Calculated properties

L12 NbRu₃ | TPSS | ΔH_f -0.1 eV per atom
PbOS in P4/nmm | LDA | cell volume per atom 17 Å^3/atom
RuIn3 in P42/mnm, +3% uniaxial strain along [001] | HSE06@PBE | calculated E_gap 0.7 eV
Ga₅N₄Sb in I4̄m2, No. 119 | GFN1-xTB (tight binding) (remark: doubtful: it relaxed to a cell whose proportions differ from the given one's by over 8%) | C11 110.7 GPa | C12 59.78 GPa | C13 80.42 GPa | C33 140.9 GPa | C44 -219.0 GPa
YSc₂In₂N₅ (yttrium scandium indium nitride) in R3̄m, No. 166 | GGA-PBE | calculated E_gap 1.3 eV
AsGeLa in I4̄m2, No. 119 | GGA-PBE | mass density 6.407 g cm⁻³ | mean nearest-neighbor separation 2.796 Å | unit-cell parameter a 4.216 Å | lattice parameter c 16.71 Å | mean As-site bond distance (CN = 3) 2.658 Å
Ag in Fm-3m | GGA-PBE (remark: doubtful: it includes the strain energy of another functional's geometry) | relative total energy (P63/mmc phase taken as zero) -0.56 meV per atom
BaSnHf2O6 in P4/mmm | GGA-PBEsol | cell volume per atom 14 Å^3/atom
AlAs₃In₃Sb in Pmm2, No. 25 | PET-OMAD-S (machine-learned potential) | Hill-averaged shear modulus G_H 25.83 GPa | Young's modulus (Voigt–Reuss–Hill average) 66.69 GPa
Fe2PtCo in I4/mmm | GGA-PBEsol | magnetization M 1.8 μ_B/atom
Ge₂SbScSe₅ in P3m1, No. 156 | GW (G0W0 from PBEsol) | calculated minimum vertical band gap 0.914 eV
CdF₃H₃Ti in Pmmm, No. 47, -2.4% uniaxial strain along [010] | GGA-PBEsol | longest Cd bond length in the first coordination shell 1.864 Å | mean strain normal to the load axis 0.129 %
β-quartz germanium(IV) oxide | HSE06 | calculated minimum vertical band gap 5.316 eV [observed: GeO2 (rutile, P42/mnm): optical gap = 5.35 eV (direct-allowed transition)]
Ti2N2O in Cmc21 | MACE-MPA-0 (machine-learned potential) | bulk modulus B_0 69 GPa
rock-salt InAs in Fm-3m, -0.8% biaxial strain in the (111) plane | SevenNet-l3i5 (machine-learned potential) | cell volume per atom 24 Å^3/atom [observed: unstrained InAs (F-43m): volume = 27.79 Å³/atom (diffraction)]
YbZn₂Sb₂ (ytterbium zinc antimonide) in P3̄m1, No. 164, on the lattice of YbMg2Sb2 | GGA-PBEsol | C33 50.65 GPa | C44 13.65 GPa | Poisson's ratio (Hill) 0.239 | polycrystalline P-wave velocity 2.831 km/s | polycrystalline transverse sound velocity 1.659 km/s | θ_D from the mean sound velocity 181.5 K [observed: unstrained YbZn2Sb2 (trigonal CaAl2Si2 type, P-3m1): Debye temperature = 204 K (calorimetric, specific heat)]
In2AlAs3 in I-4m2, -3% uniaxial strain along [110], other dimensions held | MACE-MPA-0 (machine-learned potential) (remark: without LO-TO splitting) | highest optical phonon frequency at Γ 335 cm^-1
C₃PbSi₂ in Imm2, No. 44, +0.8% uniaxial strain along [010] | PET-MAD-S 1.6+D3(BJ) (machine-learned potential) (remark: without LO-TO splitting) | highest optical phonon frequency at Γ 848 cm^-1
NaLiV4O8 in F-43m | PET-OMat-S (machine-learned potential) | cell volume per atom 11 Å^3/atom
Cd6ZnS7 in I-4m2 | LDA | calculated E_gap 1.0 eV
Bi3SbTe6, sheet, +3% biaxial strain in its plane | r²SCAN | valence band maximum below the vacuum level 5.5 eV
ordered Ga₀.₇₅Al₀.₂₅Sb in R3m, No. 160 | GGA-PBEsol | cell volume per atom 29 Å^3/atom
PbSO₄ (plumbous sulfate) in Pmn2₁, No. 31 | HSE03 | calculated minimum vertical band gap 5.378 eV
K2PbSnBr6 in P4/m, at 4 GPa | GLLB-SC | calculated minimum vertical band gap 1.028 eV
ordered Cd₀.₇₅Zn₀.₂₅S in P4̄3m, No. 215 | PBE+D3 | min. optical phonon freq. at Γ (imag. as negative) 58.20 cm^-1
Pb₃SSeTe in P3m1, No. 156 | SevenNet-l3i5 (machine-learned potential) | bulk modulus B_0 44 GPa
InGaSe2, sheet, +2% biaxial strain in its plane | HSE06 (remark: doubtful) | valence band maximum below the vacuum level 6.4 eV
GeMgO₂ in P4mm, No. 99 | r²SCAN | effective mass of electrons 0.59 mₑ
LuAl₃O₆ (lutetium aluminum oxide) in R3, No. 146 | GGA-PBE | C44 94.51 GPa | Poisson's ratio (Hill) 0.273 | polycrystalline P-wave velocity 7.351 km/s | polycrystalline transverse sound velocity 4.105 km/s | θ_D from the mean sound velocity 635.4 K
NbMo₂CrN₄ (niobium molybdenum chromium nitride) in P2/m, No. 10 | MACE-MPA-0 (machine-learned potential) | ΔH_f -0.5 eV per atom
ordered WS₀.₅Se₁.₅, two-dimensional structure | LDA (remark: doubtful) | valence band maximum below the vacuum level 5.3 eV
ordered Ta₀.₅Nb₀.₅P in Imm2, No. 44 | PET-OMat-S (machine-learned potential) (remark: without LO-TO splitting) | highest optical phonon frequency at Γ 382 cm^-1